Calculated properties

At the DFT (r2SCAN) level, CdHg3SeTe3 [Amm2] shows a formation energy of -0.30 eV per atom.
At the MACE-MPA-0 (machine-learned potential) level, Ba2PtCu [Amm2] shows a bulk modulus of 30 GPa.
At the MACE-MPA-0 (machine-learned potential) level, In2PBi [I-42d, tetragonal] shows a formation energy of -0.08 eV per atom.
At the DFT (PBEsol) level, Sc8Zr2LiZn [I4/mmm] shows a bulk modulus of 63 GPa.
At the PET-OMat-S (machine-learned potential) level, V5Cu [Cmmm, orthorhombic] (remark: without LO-TO splitting) shows a highest zone-center phonon of 277 cm⁻¹.
At the r2SCAN0 level, sodium zinc arsenate [I-4, tetragonal] shows a computed band gap of 6.07 eV.
At the hybrid DFT (HSE06) level, KAgGeCl6 [F-43m, cubic] shows a density of 3.164 g/cm³, a mean distance to the nearest neighbour of 2.542 Å, a lattice constant a of 9.682 Å and a mean distance from the Ag site to its 12 nearest neighbours of 3.426 Å.
At the HISS level, SrAgBi [P6_3mc, hexagonal] shows a volume of 30.0 Å³ per atom. Measurements on SrAgBi (P63/mmc) find a volume of 29.10 Å³/atom (diffraction).
At the PET-OMat-S (machine-learned potential) level, M'-lutetium orthotantalate [P2/c, monoclinic] (-1.2% biaxial strain in the (100) plane) shows an energy relative to the unstrained cell of 1.810 meV/atom and a mean in-plane stress, positive in tension of -1.920 GPa.
According to mBEEF, iridium(IV) oxide [P4_2/mnm, tetragonal] (+2% uniaxial strain along [100]) has a volume of 10.6 Å³ per atom. When unstrained IrO2 (P42/mnm) is measured, the volume is 10.68 Å³/atom (diffraction).
According to DFT (r2SCAN), ZnGaAlS2O2 [C2, monoclinic] (-2% biaxial strain in the (001) plane) has a volume of 16.0 Å³ per atom.
At the DFT (PBEsol) level, Rb2HOBr [P2_1/m, monoclinic] (-1% uniaxial strain along [001]) shows a static dielectric constant of 6.5.
According to optB86b-vdW, LaMn2Ge2N [Cmmm, orthorhombic] (+2% biaxial strain in the (001) plane) has a density of states within about 0.4 eV of the Fermi level of 0.676 states/eV per atom and a largest spin moment on one atom of 2.288 μB.
At the DFT (PBEsol) level, w-boron nitride [P6_3mc, hexagonal] shows a mean lattice thermal conductivity at 300 K of 706.5 W/(m K), a lattice thermal conductivity across the c axis at 300 K of 722.3 W/(m K), a lattice thermal conductivity along the c axis at 300 K of 674.8 W/(m K) and a mean lattice thermal conductivity at 300 K with a single isotope of each element of 1313 W/(m K). When BN (P63/mmc) is measured, the thermal conductivity is 4.8 W/(m K) (along c, 295 K, time-domain thermoreflectance). When BN (cubic, F-43m) is measured, the thermal conductivity is 6 W/(cm K) (polycrystal). When BN (h-BN, P63/mmc) is measured, the thermal conductivity is 390 W/(m K) (in the basal plane, 298 K).
At the DFT (r2SCAN) level, CoGa [R-3m] shows an elastic Debye temperature of 453.5 K.
At the DFT (LDA) level, CsCuSe [Cmcm] shows a transverse speed of sound in a polycrystal of 1.254 km/s and an elastic Debye temperature of 129.9 K.
At the DFT (LDA) level, Ni2Ga2Pb [P-3m1] shows a volume of 15.5 Å³ per atom.
According to DFT (PBEsol), Sc2ZnSnO6 [R3, rhombohedral] has a volume of 11.6 Å³ per atom.
At the PBEsol+DMFT level, Sr2MnZnO2S2 [Cm, monoclinic] shows a computed band gap of 2.42 eV.
At the HSE06+D3(BJ) level, CuSiSO2 [Pmc2_1, orthorhombic] (at 4 GPa) (remark: doubtful: it relaxed to a cell whose proportions differ from the given one's by over 8%) shows a largest spin moment on one atom of 0.563 μB.
According to BLYP, half-Heusler TiFeTe has a volume of 17.9 Å³ per atom.
According to SG4, MoP2 [C2/m] has a volume of 14.2 Å³ per atom.
According to N12, Lu2InSn3O6 [C2/m, monoclinic] has a density of states within about 0.4 eV of the Fermi level of 0.131 states/eV per atom.
At the MACE-MPA-0 (machine-learned potential) level, V2Ni2GeSi [P4mm, tetragonal] shows a shear modulus (Hill average) of 76.10 GPa, a Young's modulus (Hill average) of 199.8 GPa, an elastic constant C11 of 233.9 GPa, an elastic constant C12 of 171.3 GPa, an elastic constant C13 of 129.0 GPa and an elastic constant C33 of 274.7 GPa.